Crystal, Symmetry, System, Method, Remark, Result, experiment
AgFeCr4Se8, F-43m, -, r²SCAN shifted to the HSE06 gap, -, "long-wavelength refractive index 3.50; electronic contribution to the dielectric constant 12.3; RI at 589 nm 2.94; E_onset (direct absorption, α = 1/μm) 1.33 eV; calculated E_onset − Eg 0.68 eV; E_onset (direct absorption, α = 10/μm) 1.50 eV", -
Rb3Sc2PaS6, C2/m, -, r²SCAN+rVV10, -, magnetic moment per atom 0.00 μB/atom, -
trigonal As2PSbTi4, P-3m1, -, r²SCAN, -, formation energy per atom -0.95 eV/atom, -
orthorhombic AuC2Hf4, Cmcm, -, r²SCAN, -, "ħω_p (intraband, unscreened) 3.35 eV; smallest principal Drude plasma energy ħω_p 2.23 eV; lowest plasmon excitation energy 15.95 eV; plasmonic quality factor −ε1/ε2 at 633 nm 0.08; fraction of incident sunlight absorbed by an opaque specimen 49 %; luminous transmittance T_lum for a 10 nm thin film 41 %", -
tetragonal BRu2SrZn2, P4/mmm, -, r²SCAN, -, electronic density of states at the Fermi level N(EF) 0.63 per eV per atom, -
SnGe2Se6, C2/c, -, r²SCAN+rVV10, -, ⟨V_Bader⟩(Sn) 21.1 Å³; ⟨V_Bader⟩(Ge) 15.7 Å³; ⟨V_Bader⟩(Se) 33.3 Å³, -
PuBrCl2, Cc, -, r²SCAN+rVV10, -, VB1–VB2 splitting in the spin channel of the VBM 0.00 eV; energy separation between the spin-up and spin-down valence-band maxima 2.03 eV, -
TiVS3, P21/m, -, HSE, -, calculated E_gap 0.51 eV, -
trigonal AgLaO8Se2, P-3m1, -, r²SCAN, -, nearest-neighbour bond length d(Se–O) 1.61 Å; nearest-neighbour bond length d(La–O) 2.38 Å; nearest-neighbour bond length d(Ag–O) 2.62 Å, -
monoclinic BrGeI2Rb, Cm, -, r²SCAN+rVV10, -, rubidium 4p occupation number per atom 6.0; occupied Rb 4p band centre relative to the VBM -11.80 eV; germanium 4s occupation number per atom 1.9; occupied Ge 4s band centre relative to the VBM -7.48 eV; germanium 4p occupation number per atom 1.9; iodine 5p occupation number per atom 5.3, -
trigonal Ba9In3N2, P-3m1, -, r²SCAN, -, calculated E_gap 0.00 eV, -
monoclinic AgBe2Cl6, C2/c, -, HSE, -, calculated spin-resolved band gap (one channel) 5.89 eV, -
triclinic C16H20AuN4NaO4S6, P-1, -, r²SCAN+rVV10, -, electron effective mass m* 1.90 m_e, -
monoclinic CaCsS4Ta, P21/m, -, r²SCAN+rVV10, -, Ca quadrupolar coupling constant CQ (absolute value) 1.93 MHz; position of the highest-frequency peak in the calcium NQR spectrum 0.401 MHz; principal component of the electric field gradient at the tantalum site -10.3 ×10²¹ V/m²; ηQ(Ta) 0.67; Ta quadrupolar coupling constant CQ (absolute value) 793 MHz; position of the highest-frequency peak in the tantalum NQR spectrum 162 MHz, -
MnRuPtZn, F-43m, -, r²SCAN, "metallic, and in good metals electrons carry most of the heat", Pugh's ductility index (B/G) 2.18; compressional wave velocity 5.05 km s⁻¹; vt 2.69 km s⁻¹; average elastic wave velocity vm 3.01 km s⁻¹; Debye characteristic temperature 373 K; κ_min 1.0 W/(m·K), -
monoclinic Au4MgY, C2/m, -, r²SCAN, -, "ε″ (interband, 3 eV) 7.4; ε″ (interband, 5 eV) 6.7", -
monoclinic BiGePd6Sr2, C2/m, -, r²SCAN, -, "palladium 4d occupation number per atom 9.5; palladium 4d band centre (filled states only, Fermi level at zero) -2.75 eV; germanium 4s occupation number per atom 1.4; germanium 4s band centre (filled states only, Fermi level at zero) -9.30 eV; germanium 4p occupation number per atom 2.9; germanium 4p band centre (filled states only, Fermi level at zero) -3.32 eV", -
tetragonal HfNiTi4, P4/mmm, -, r²SCAN, -, cell volume per atom 16.7 Å³ per atom, -
orthorhombic Fe11MoY, Imm2, -, r²SCAN, -, magnetic moment per atom 2.00 μB/atom, "Fe11MoY (alloy, I4/mmm): saturation moment per atom 1.508 μB (5 K, high-field magnetization extrapolated to zero field)"
tetragonal AuCu5Ga2, I4/mmm, -, r²SCAN, -, ρλ product along the least favorable axis 8.45 ×10⁻¹⁶ Ω m², -
tetragonal Rh4Sb3Sr2Zr, P-4m2, -, r²SCAN, -, reflectance at 450 nm 49 %; reflectance at 550 nm 42 %; reflectance at 633 nm 45 %; reflectance at 650 nm 46 %, -
Gd6NpO12, R-3, -, r²SCAN shifted to the HSE06 gap, -, refractive index perpendicular to the c axis at 589 nm 2.11; refractive index along the c axis at 589 nm 2.05, -
triclinic Ba3Ga4O9, P-1, -, HSE, -, calculated E_gap 4.68 eV, -
monoclinic Cu2GeSe3, Cc, -, r²SCAN, -, elastic tensor component C44 24.2 GPa; elastic tensor component C55 25.0 GPa; elastic tensor component C66 34.2 GPa; elastic tensor component C15 10.8 GPa; elastic tensor component C25 -10.6 GPa; elastic tensor component C35 0.5 GPa, -
Rh2FeSb, I4/mmm, 121Sb Mössbauer spectrum, r²SCAN, -, Sb IS vs. InSb 3.41 mm/s; Sb quadrupole coupling constant 1.24 mm/s; principal component of the electric field gradient at the antimony site -2.82 ×10²¹ V/m²; ηQ(Sb) 0.00, -
cubic Ga3RhY, Pm-3m, -, r²SCAN, -, L* (CIELAB colour) 77; a* value -3; b* value 1; metric chroma C*ab 3, -
tetragonal Au3Ga4Sr, P4/mmm, -, r²SCAN, -, reflection dip wavelength λ_dip 670 nm; reflectivity at the dip 68 %, -
La2Ni4P3, I-4m2, -, r²SCAN, -, cell volume per atom 16.3 Å³ per atom, -
BaScCr2O8, P-3m1, -, r²SCAN+U, -, "oxygen 2p occupation number per atom 4.8; oxygen 2p band centre (filled states only, Fermi level at zero) -4.52 eV", -
monoclinic Ag2Br6CaRb2, C2/m, -, HSE, -, calculated smallest valence-to-conduction band separation at the same k-point 3.88 eV; calculated Eg (with SOC) 3.74 eV, -
hexagonal BaGe2Pd3, P6/mmm, -, HSE, -, calculated E_gap 0.00 eV, -
tetragonal Mo4TaV5, P4/mmm, -, r²SCAN, -, "ε″ (interband, 3 eV) 22; ε″ (interband, 5 eV) 16", -